Calculated properties

With HSEsol, we obtain for Heusler Ni2TiIn a local spin moment on Ni of 0.00 μB and a local spin moment on Ti of 0.00 μB. With PBE+U, we obtain for rutile NiF2 (space group P42/mnm) a local spin moment on Ni of 1.76 μB. When NiF2 (P42/mnm) is measured, the ordered moment is 2 μB (rutile, for Ni). Calculations on Ni2MnIn (space group Fm-3m) with revPBE yield a local spin moment on Ni of 0.35 μB and a local spin moment on Mn of 3.62 μB. In experiments on it, the ordered moment is 0.2 μB (for Ni, 50 K, neutron powder diffraction) and the ordered moment is 3.7 μB (for Mn, 15 K, XMCD). With r2SCAN-L, we obtain for millerite (NiS) a local spin moment on Ni of 0.00 μB. In the lab, NiS (NiAs type, P63/mmc) shows an ordered moment of 1.66 μB (for Ni, 4.2 K, neutron diffraction). With vdW-DF3-opt2, we obtain for NiNb2O6 (space group Pbcn) a local spin moment on Ni of 1.50 μB. Calculations on BaNiF4 (space group Cmc21) with r2SCAN+D4 yield a local spin moment on Ni of 1.68 μB. In experiments on it, the ordered moment is 2 μB (for Ni, approximate; moments along b axis). With vdW-DF2, we obtain for Ni2Mo3O8 (space group P63mc) a local spin moment on Ni of 1.53 μB. Experimentally, it has an ordered moment of 1.1 μB (hexagonal, polar honeycomb M2Mo3O8 type, single crystal, for Ni, 2 K, single-crystal neutron diffraction). With r2SCAN+rVV10, we obtain for TaNi3 (space group P21/m) a local spin moment on Ni of 0.00 μB. With r2SCAN0, we obtain for Nd3Ni13B2 (space group P6/mmm) (remark: 4f moments left out) a local spin moment on Ni of 1.21 μB. With r2SCANh, we obtain for CdI2-type NiTe2 a local spin moment on Ni of 0.50 μB. Calculations on nickelphosphide (Ni3P) with HSEsol yield a local spin moment on Ni of 0.77 μB. With PBE0, we obtain for MgNi3C (space group Pm-3m) a local spin moment on Ni of 0.10 μB.